According to BEEF-vdW, CaLaInSn [F-43m] has a calculated E_gap of 0.00 eV.
According to HSE06, Al3N2P [P3m1] has a calculated E_gap of 0.00 eV.
According to PBEsol, CdSnGe2P4 [I-4] has a calculated E_gap of 0.00 eV.
According to PBEsol+SOC, Ga3AlN3P [R3m] (biaxial ε_∥ = +2%, (0001) plane) has a calculated E_gap of 0.36 eV.
At the HSE06 level, HfCuCd [P4/nmm] shows a calculated E_gap of 0.00 eV.
At the HSE06 level, V4Mo [R-3m] shows a calculated E_gap of 0.00 eV.
According to HSE06, YO2 [P-1] has a calculated E_gap of 0.00 eV.
According to RS-DDH, Tl2HSBr [P21/m] has a calculated E_gap of 2.70 eV.
At the B3PW91 level, Cu2GaBTe4 [I-4] (-0.5% [100] uniaxial strain) shows a calculated E_gap of 1.96 eV.
At the HSE06 level, Ti2PtSSe5 [P3m1] (at 4 gigapascals) shows a calculated E_gap of 0.00 eV.
At the r2SCAN level, MgP4 (magnesium tetraphosphide) [P21/c] shows a calculated E_gap of 0.77 eV.
At the r2SCAN+rVV10 level, Pt2Se2ClF3 [P1] shows a calculated E_gap of 1.94 eV.
According to HSE06, TiO2(B) [C2/m] (+1.5% uniaxial strain along [001]) has a calculated E_gap of 4.34 eV. Measurements on TiO2 (TiO2 (B), C2/m) find a band gap of 3.0 eV (n-type).
At the evGW0@PBEsol level, Ga2S2Te [Cc] (+3% uniaxial strain along [100], other dimensions held) shows a calculated E_gap of 2.95 eV.
At the HSE06 level, bixbyite indium(III) oxide [Ia-3] (biaxial ε_∥ = -1.2%, (001) plane) shows a calculated E_gap of 2.66 eV. Measurements on unstrained In2O3 (cubic, Ia-3) find a band gap of 2.8 eV (direct).
At the HSE06 level, Hf2BSe MAX phase shows a calculated E_gap of 0.00 eV.
According to DD-RSH-CAM, GaS (gallium(II) sulfide) [R-3m] (shear strain of +0.75% between the [11-20] and [0001] directions) has a calculated E_gap of 2.91 eV. In the lab, GaS (3-layer polytype, R-3m) shows a band gap of 2.55 eV (film, room-temperature photoluminescence).
At the HSE06 level, Cu8Al [I4/mmm] shows a calculated E_gap of 0.00 eV.
According to PBEsol, In5AlAs3Bi3 [P3m1] (-2% [11-20] uniaxial strain) has a calculated E_gap of 0.00 eV.
According to HSE06, Sr2ScSbO6 [C2/m] has a calculated E_gap of 5.68 eV.
At the PBEsol+DMFT level, Zr3Pt2RuZn3 [P-62m] shows a calculated E_gap of 0.00 eV.
At the revPBE0 level, Li2CrOF5 [Cm] shows a calculated E_gap of 5.06 eV.
According to PBEsol, LiNbO3-type ZnTiO3 [R3c] (+3% biaxial strain in the (0001) plane) has a calculated E_gap of 2.90 eV. Experimentally, unstrained ZnTiO3 (R-3) has a band gap of 3.1 eV.
At the HSE06 level, SrNiZnGe2 [I4mm] shows a calculated E_gap of 0.00 eV.
According to HSE06, InBiO4 [Cmcm] has a calculated E_gap of 1.62 eV.
According to HSE06, CO2 [C2] has a calculated E_gap of 9.95 eV.
According to rev-vdW-DF2, La2PtCu3 [Pmm2] has a calculated E_gap of 0.00 eV.
At the TM level, BaWF6 [R-3m] (on the lattice of BaPbF6) (remark: doubtful: a missing or small moment may come from starting with too little spin, or none) shows a calculated E_gap of 0.00 eV.
At the DD-PBE0 level, Rb2ThCl4IBr [Cm] (same cell size and shape as Cs2ThCl4IBr) shows a calculated E_gap of 7.15 eV.
According to optB88-vdW, MgPb2I6 [C2/m] (-3% [010] uniaxial strain) has a calculated E_gap of 2.46 eV.
At the GW (G0W0@HSE06) level, CsIF6 [R-3] (-2% biaxial strain in the (10-10) plane) shows a calculated E_gap of 7.33 eV.
According to HSE06, ordered InAs0.8Sb0.2 [I-4] has a calculated E_gap of 0.31 eV.